DFT results

gamma′-trinickel aluminide, (110) in-plane biaxial strain of +1.2%; PBEsol; D(E) averaged from about 0.2 eV below to about 0.2 eV above EF 0.903 states/eV per atom; average Fermi velocity 2.362 10⁵ m/s; spin polarisation in the vicinity of the Fermi level -40.04 %; maximum site-projected spin moment 0.260 Bohr magnetons; strain energy per atom 3.915 meV per atom; average in-plane stress (σxx + σyy)/2 (tensile > 0) 4.710 GPa [experiment: unstrained Ni3Al (cubic Cu3Au type (L1_2), Pm-3m): ordered moment = 0.075 μB (for Ni, magnetisation)]